Computed values

Calculations on Ta₃Mn₃Sb₂ (space group Pmm2) (biaxially strained by -2.4% in the (010) plane) with PBE yield a lattice parameter a of 4.954 Å, a unit-cell edge length b of 5.292 Å, a lattice parameter c of 4.923 Å, a theoretical density of 12.24 g/cm^3, an average nearest-neighbour interatomic distance of 2.562 Å and a smallest first-neighbour distance of antimony of 2.711 Å. With PBEsol, we obtain for HfSn₃Se₈ (space group Cmmm) (at a pressure of 0.5 GPa) a lattice parameter a of 10.32 Å, a unit-cell edge length b of 11.20 Å, a lattice parameter c of 5.189 Å, a theoretical density of 6.457 g/cm^3, an average nearest-neighbour interatomic distance of 2.781 Å and a smallest first-neighbour distance of selenium of 2.611 Å. With PBE, we obtain for BaTiO3 (space group Amm2) (+1.2% biaxial strain in the (100) plane) a lattice parameter a of 3.944 Å, a unit-cell edge length b of 5.868 Å, a lattice parameter c of 5.921 Å, a theoretical density of 5.652 g/cm^3, an average nearest-neighbour interatomic distance of 2.058 Å and a smallest first-neighbour distance of titanium of 1.838 Å. In experiments on BaTiO3 (Amm2), a = 3.99, b = 5.669, c = 5.682 Å (diffraction, on the paper's own axes). In experiments on unstrained BaTiO3 (phase not stated), the density is 6.017 g/cm³ (annealed commercial powder, X-ray diffraction). Calculations on HgGaSn2O6 (space group R3) (+2% biaxial strain in the (0001) plane) with PBEsol yield a lattice parameter a of 5.628 Å, a lattice parameter c of 13.82 Å, a theoretical density of 7.932 g/cm^3, an average nearest-neighbour interatomic distance of 2.095 Å, a smallest first-neighbour distance of oxygen of 2.008 Å and a maximum first-shell O–neighbour separation r_max of 2.275 Å. Calculations on In₃GaSbBi₃ (space group Pmm2) with PBEsol yield a lattice parameter a of 4.817 Å, a unit-cell edge length b of 4.824 Å, a lattice parameter c of 9.583 Å, a theoretical density of 8.672 g/cm^3, an average nearest-neighbour interatomic distance of 3.054 Å and a smallest first-neighbour distance of bismuth of 3.052 Å. With PBEsol, we obtain for β-Mo₂N (biaxially strained by -0.5% in the (001) plane) a lattice parameter a of 4.195 Å, a lattice parameter c of 7.999 Å, a theoretical density of 9.716 g/cm^3, an average nearest-neighbour interatomic distance of 2.079 Å, a smallest first-neighbour distance of nitrogen of 2.079 Å and a maximum first-shell N–neighbour separation r_max of 2.099 Å. As measured, unstrained Mo2N (tetragonal, I41/amd) has a = 4.21, c = 8.06 Å. As measured, unstrained Mo2N (β, tetragonal, I41/amd) has a density of 9.3 g/cm³. With PBE+D3(BJ), we obtain for Pt₃Se₄Te₂ (space group P3m1) a lattice parameter a of 3.875 Å, a lattice parameter c of 14.61 Å, a theoretical density of 10.11 g/cm^3 and an average nearest-neighbour interatomic distance of 2.582 Å. With PBE+D3(BJ), we obtain for TiSnS4 (space group C2/m) a lattice parameter a of 22.95 Å, a unit-cell edge length b of 3.524 Å, a lattice parameter c of 6.248 Å, a theoretical density of 4.005 g/cm^3, an average nearest-neighbour interatomic distance of 2.467 Å and an angle between the a and c axes of the conventional cell of 104.7 degrees. Calculations on ordered Sb₂Se₀.₅Te₂.₅ (space group P1) (biaxially strained by -0.5% in the (010) plane) with r2SCAN+D3(BJ) yield a lattice parameter a of 4.216 Å, a unit-cell edge length b of 7.360 Å, a lattice parameter c of 10.46 Å, a theoretical density of 6.329 g/cm^3, an average nearest-neighbour interatomic distance of 2.954 Å and a smallest first-neighbour distance of selenium of 2.769 Å. Calculations on Ni₄MnCu₃ (space group I4/mmm) (biaxially strained by +1% in the (001) plane) with PBE yield a lattice parameter a of 5.179 Å, a lattice parameter c of 6.913 Å, a theoretical density of 8.604 g/cm^3, an average nearest-neighbour interatomic distance of 2.518 Å, a smallest first-neighbour distance of manganese of 2.518 Å and a maximum first-shell Mn–neighbour separation r_max of 2.589 Å. Calculations on Si2CGe (space group I-42d) with r2SCAN yield a lattice parameter a of 4.971 Å, a lattice parameter c of 9.643 Å, a theoretical density of 3.925 g/cm^3, an average nearest-neighbour interatomic distance of 2.049 Å, a smallest first-neighbour distance of carbon of 1.949 Å and a maximum first-shell C–neighbour separation r_max of 1.949 Å. Calculations on Zn2Ga3AlO8 (space group R-3m) (-0.75% biaxial strain in the (0001) plane) with PBEsol yield a lattice parameter a of 5.833 Å, a lattice parameter c of 14.35 Å, a theoretical density of 5.829 g/cm^3, an average nearest-neighbour interatomic distance of 1.947 Å, a smallest first-neighbour distance of oxygen of 1.928 Å and a maximum first-shell O–neighbour separation r_max of 1.994 Å.